Crystal, Symmetry, Theory, Remark, Formation energy [eV per atom], measured
AlCuPt, #44, DFT (LDA), -, -0.61, -
NbTi₂CN₂, #107, SCAN, doubtful: it includes the strain energy of another functional's geometry, -1.39, -
B19 IrMo, #51, DFT-PBEsol, -, -0.34, -
ZrRuNiSi2, I-4m2, DFT (LDA), -, -0.84, -
NbTa₂B₆, #166, DFT-PBE, -, -0.69, -
Zr2TaHfN4, P-6m2, DFT-PBEsol, -, -1.71, -
ordered Sc₀.₅Al₀.₅N, #129, DFT-PBEsol, -, -1.65, -
AuCu₃, #225, PET-OMAD-S (machine-learned potential), -, 0.00, AuCu3 (phase not stated): formation enthalpy = -6.84 kcal/mol (298.15 K)
rock-salt AgBr, #225, PBE+D3(BJ), -, -0.51, formation enthalpy = -23.78 kcal/mol (298.15 K)
NbAlC, #160, DFT (r2SCAN), -, -0.34, -
TiMoHfC, P63mc, DFT-PBEsol, -, -0.30, -
Sn₂PtPd, #164, DFT (r2SCAN), -, -0.56, -
half-Heusler PtHfGe, -, DFT-PBEsol, -, -1.00, -
Pd2In3, P-3m1, DFT-PBEsol, -, -0.50, "formation enthalpy = -285 kJ/mol (at 300 K, by direct drop calorimetry)"
Ti₂MoN₃, #139, PET-OMAD-S (machine-learned potential), -, -1.39, -
ScGaPAs, P3m1, DFT-PBEsol, -, -0.56, -